Computed values

| formula | space group | system | functional | remark | result | experiment |
|---|---|---|---|---|---|---|
| SnHfS2Se2 | P3m1 | - | rev-vdW-DF2 | - | formation energy from the elements -0.93 eV per atom | - |
| ZrHfBa2O6 | P4/mmm | under 1.5 GPa pressure | PET-OMat-S+D3(BJ) (machine-learned potential) | - | volume per atom 14.6 Å^3/atom | - |
| cubic ZrBaO3 | Pm-3m | relaxed from Pm-3m | SevenNet-l3i5 (machine-learned potential) | - | energy relative to the P63/mmc phase -53.62 meV/atom | - |
| Al3Ga3As5Sb | P3m1 | - | DFT-LDA | - | volume per atom 23.2 Å^3/atom | - |
| 14H-SiC | - | +3% equibiaxial strain in (0001) | GGA-PBE | - | εzz (z normal to the (0001) plane) -0.566 % | - |
| AlIn2As3 | P3m1 | - | PET-MAD-S 1.6+D3(BJ) (machine-learned potential) | - | volume per atom 26.1 Å^3/atom | - |
| FeGe2 | Fmmm | -2% equibiaxial strain in (110) | GGA-PBEsol | - | unit cell dimension a 4.785 angstrom; cell parameter along the b axis 8.325 angstrom; lattice constant c 8.082 angstrom; density 8.298 g/cm3; mean nearest-neighbor separation 2.461 angstrom; minimum first-shell distance around Fe 2.393 angstrom | unstrained FeGe2 (tetragonal, I4/mcm): density 7.7 g/cm³ |
| Pd3Co11 | P3m1 | - | MACE-MPA-0 (machine-learned potential) | - | lowest q = 0 optical phonon frequency ν_opt (minus sign if imaginary) 30.56 cm-1 | - |
| Fe2PtPd | P4/mmm | - | GGA-PBE | - | magnetic moment per atom 1.67 μB/atom | - |
| MnFeNi6 | P4/mmm | +1.5% biaxial strain in the (100) plane, other dimensions held | GGA-PBEsol | - | mean nearest-neighbor separation 2.477 angstrom; minimum first-shell distance around Fe 2.472 angstrom; first-shell Fe bond distance (max.) 2.493 angstrom | - |
| CuAu-ordered GaAlAs2 | P-4m2 | - | GGA-PBE | - | volume per atom 23.6 Å^3/atom | - |
| CuPtV2Sc2 | P4/mmm | - | GGA-PBEsol | - | volume per atom 15.9 Å^3/atom | - |
| Si2Bi2O | I4/mmm | under 3 GPa pressure | GGA-PBE | - | volume change -6.912 % | - |
| Rh2PdO4 | Fd-3m | - | GGA-PBEsol | doubtful | formation energy from the elements -0.52 eV per atom | - |
| Ga4Te2SeS | P3m1 | - | PBE+D3(BJ) | doubtful: the gap is so narrow that the bands may be inverted | CBM effective mass 0.11 mₑ | - |
| Bi2Te3 | R-3m | -1.5% equibiaxial strain in (0001) | DFT-LDA | doubtful: the gap is so narrow that the bands may be inverted | CBM effective mass 0.08 mₑ | unstrained Bi2Te3 (tetradymite, R-3m): electron mass 0.58 m_e (density-of-states) |
| Ti2Hf3Si3 | P6_3/mcm | - | PET-OMAD-S (machine-learned potential) | - | arithmetic mean of the Voigt and Reuss shear moduli 76.38 GPa; E_VRH 192.0 GPa; elastic constant C11 256.4 GPa; elastic constant C12 118.9 GPa; elastic constant C13 46.12 GPa; elastic constant C33 258.4 GPa | - |
| enargite-type Cu3PS4 | - | - | PET-OMAD-S (machine-learned potential) | - | volume per atom 16.7 Å^3/atom | volume 17.52 Å³/atom (diffraction) |
| VNbTaN3 | Pm | -1.2% equibiaxial strain in (100) | MACE-MPA-0 (machine-learned potential) | - | volume per atom 10.1 Å^3/atom | - |
| Cd8SSe7 | Pm | shear strain of +4.5% between the [100] and [001] directions | GGA-PBEsol | - | mean nearest-neighbor separation 2.608 angstrom; minimum first-shell distance around Se 2.626 angstrom; first-shell Se bond distance (max.) 2.656 angstrom | - |
| VAsBr | P3m1 | - | optB88-vdW | - | average DOS within approximately ±0.2 eV of the Fermi level 0.713 states/eV per atom; mean carrier speed at the Fermi energy 2.109 10⁵ m/s; electron spin polarization in an energy window around EF 26.00 %; maximum local spin moment 0.723 μB | - |
| β-Si3N4 | - | under 16 GPa pressure | non-SCC DFTB (tight binding) | - | volume per atom 10.0 Å^3/atom | Si3N4 (P63/m) at ambient pressure: volume 10.39 Å³/atom (150 K, diffraction) |
| NbTaO5 | Pmm2 | - | HSE06@PBE | - | calculated direct band gap 4.620 eV | - |
| skutterudite IrSb3 | - | - | r²SCAN | - | volume per atom 25.4 Å^3/atom | volume 24.73 Å³/atom (diffraction) |
| SnCsIBr2 perovskite | P4/mmm | -1% [110] uniaxial strain | r²SCAN | - | calculated direct band gap 0.441 eV | unstrained SnCsIBr2 (alloy, Pm-3m): band gap 1.65 eV (optical absorption onset) |
| Pd5Pt5Ba2 | Cmmm | -2.25% equibiaxial strain in (001) | PET-OMat-S (machine-learned potential) | - | strain energy 11.77 meV/atom; half-trace of the in-plane stress tensor (compression negative) -4.412 GPa | - |
| TaS2 | - | sheet | GGA-PBEsol | - | lowest q = 0 optical phonon frequency ν_opt (minus sign if imaginary) 226.6 cm-1 | - |
| AlB4N4P | Cm | - | DFT-LDA | doubtful: it includes the strain energy of another functional's geometry | formation energy from the elements -0.89 eV per atom | - |
| VSeTe | - | two-dimensional crystal | DFT-LDA | - | average DOS within approximately ±0.2 eV of the Fermi level 0.911 states/eV per atom; electron spin polarization in an energy window around EF -0.37 %; maximum local spin moment 0.455 μB | - |
| ScInN2 | C2/m | +2.25% biaxial strain in the (001) plane | DFT-LDA | - | first-shell N bond distance (max.) 2.366 angstrom; εzz (z normal to the (001) plane) -1.359 % | - |
| LaYAl2O6 | I-42m | at 4.5 GPa | GGA-PBEsol | - | harmonic average of the effective mass of holes over crystal directions 1.039 mₑ | - |
| BaSrH4 | P4/mmm | - | MACE-MPA-0 (machine-learned potential) | - | lowest q = 0 optical phonon frequency ν_opt (minus sign if imaginary) 96.77 cm-1 | - |